formula	space group	system	theory	remark	result	observed
Ba5S6Sn	C2/m, monoclinic	-	PET-MAD-S 1.6 (machine-learned potential)	-	mean atomic volume 32 Å3/atom	-
Pt8Ti	I4/mmm, tetragonal	-	PBEsol+DMFT	-	largest persistent d-electron local moment in the paramagnet 0.021 Bohr magnetons; largest instantaneous d-shell magnetic moment 1.544 Bohr magnetons	-
Al5CuRh6	Cmmm, orthorhombic	-	HSE06	doubtful: it includes the strain energy of another functional's geometry	formation energy per atom -1.2 eV per atom	-
AlO4V	P2/c, monoclinic	neutral missing oxygen atom (next to 1 Al and 2 V), 24-atom cell	HSE06	-	theoretical largest energy gap near the Fermi level 2.248 eV; theoretical gap between the highest occupied and lowest unoccupied levels 2.248 eV; net μ_spin per cell 2 Bohr magnetons; maximum local spin moment 0.825 Bohr magnetons	-
Hg4MgSeTe4(0 1 0) slab	Imm2, orthorhombic	6.8 Å film	HSE06	-	theoretical smallest direct gap 1.199 eV	-
β-O7V2Zn2	C2/m, monoclinic	substitutional cobalt impurity at the vanadium site, 25% Co	r²SCAN	-	unit-cell parameter a 6.218 Å; lattice parameter b 8.650 Å; c 4.947 Å; average nearest-neighbor distance at the 4-coordinate dopant site 1.741 Å; per-atom volume change ΔV/V0 -2.136 %	-
CNNaS	Pnma, orthorhombic	-	HSE06	-	unit-cell parameter a 13.48 Å; lattice parameter b 4.101 Å; c 5.668 Å; density ρ 1.718 g/cm3; average nearest-neighbor distance ⟨dNN⟩ 1.603 Å; shortest interatomic distance 1.171 Å	a = 13.38, b = 4.09, c = 5.66 Å (diffraction, on the paper's own axes), density = 1.73 g/cm³ (rhombic, 293 K)
L12-ordered CoPt3	-	substitutional zinc impurity at the cobalt site, 1 in 8	HSE06	doubtful: it includes the strain energy of another functional's geometry	substitution energy E_sub -0.1 eV	-
GeS2	I-42d, tetragonal	substitutional gold impurity at the germanium site, 1 in 10	AM05	doubtful: it includes the strain energy of another functional's geometry	substitution energy E_sub 3.2 eV	-
Mg2ZnSn5O8	Pmm2	-	HSE06	-	electron effective mass m* 0.55 m₀	-
CsTlSe2	I4/mcm	-	LDA	-	formation energy per atom -0.8 eV per atom	-
AgBa2CuSb2Sr2	P-4m2, tetragonal	-	vdW-DF2	-	mean atomic volume 36 Å3/atom	-
Hf5S8Se2	-	two-dimensional (2D) nanosheet	TASK	-	electron affinity 4.6 eV	-
NPdTi2(11-20) slab	R-3m, rhombohedral	8.8 Å film	r²SCAN	-	surface energy γ 2.1 J m⁻²	-
V4Cr5	I4/mmm	(100) surface, 8.6 Å film	HSE06	doubtful: it includes the strain energy of another functional's geometry	surface energy γ 3.7 J m⁻²	-
TaV2Co5	I4/mmm	(100) surface, 7.2 Å film	BEEF-vdW	-	vacuum work function 4.7 eV	-
Y2Ta3NbGe4	C222	-	PBEsol+DMFT	-	largest persistent d-electron local moment in the paramagnet 0.073 Bohr magnetons; largest instantaneous d-shell magnetic moment 1.697 Bohr magnetons; mass enhancement m*/m 1.017	-
Al5NP4	Imm2, orthorhombic	-	HSE06@PBE	-	theoretical bandgap 1.3 eV	-
LaRu4Y	F-43m, cubic	substitutional platinum impurity at the ruthenium site, 1 in 16	HSE12s	-	average DOS within approximately ±0.4 eV of the Fermi level 0.637 states/eV per atom	-
Al2CaNi3	P6/mmm, hexagonal	substitutional zirconium impurity at the calcium site, 1 in 6	r²SCAN	-	average DOS within approximately ±0.4 eV of the Fermi level 0.462 states/eV per atom	-
Hf3NSi	Cmcm, orthorhombic	-	r²SCAN	-	unit-cell parameter a 3.397 Å; lattice parameter b 11.00 Å; c 8.464 Å; density ρ 12.13 g/cm3; average nearest-neighbor distance ⟨dNN⟩ 2.332 Å; shortest interatomic distance 2.209 Å	-
Ca3Ga2Ge2	Immm	(010) surface, 11.1 Å film	HSE06	-	average DOS within approximately ±0.2 eV of the Fermi level 0.310 states/eV per atom	-
Cl6IrLi2	R-3, rhombohedral	two-dimensional (2D) nanosheet, 1 layer	r2SCAN+rVV10	-	average nearest-neighbor distance ⟨dNN⟩ 2.372 Å; z_max − z_min of the atomic positions 2.664 Å; unit-cell parameter a 6.173 Å	-
BaCd2Hg2Sr	Imm2, orthorhombic	-	PET-OMAD-S (machine-learned potential)	-	shear sound speed (polycrystalline) 1.320 km s⁻¹; Debye temperature derived from elastic moduli 145.7 K	-
F8Fe2Mn(1 1 0) slab	I-42m, tetragonal	10.0 Å film	HSE06	not the ground state	surface energy γ 0.5 J m⁻²	-
AlIn2NP2(0 1 0) slab	Imm2, orthorhombic	9.8 Å film	MACE-MPA-0 (machine-learned potential)	-	surface energy γ 0.7 J m⁻²	-
AlMo5PtRu	Pmm2, orthorhombic	neutral hydrogen interstitial defect, 32-atom cell	v2-sregTM	-	average DOS within approximately ±0.4 eV of the Fermi level 0.609 states/eV per atom	-
MgMn2O6Sn	R3, rhombohedral	-	PBEsol+DMFT	-	largest persistent d-electron local moment in the paramagnet 4.801 Bohr magnetons; largest instantaneous d-shell magnetic moment 4.821 Bohr magnetons	-
ClFeMoO4	P4/nmm, tetragonal	two-dimensional (2D) nanosheet, 1 layer	HSE06	not the ground state	magnetic moment per atom 0.7 Bohr magnetons per atom	-
AsRuTe(0 0 1) slab	P21/c, monoclinic	5.9 Å film	r²SCAN	-	average nearest-neighbor distance ⟨dNN⟩ 2.432 Å; z_max − z_min of the slab's atomic positions 4.107 Å; shortest interatomic distance 2.355 Å	-
TaNbNi	Fddd	(010) surface, 6.3 Å film	r²SCAN	-	average nearest-neighbor distance ⟨dNN⟩ 2.543 Å; z_max − z_min of the slab's atomic positions 4.940 Å; shortest interatomic distance 2.481 Å	-
Ba3Ge2Zn4(0 1 0) slab	C2/m, monoclinic	8.8 Å film	r2SCAN+SOC	-	average DOS within approximately ±0.2 eV of the Fermi level 0.604 states/eV per atom	-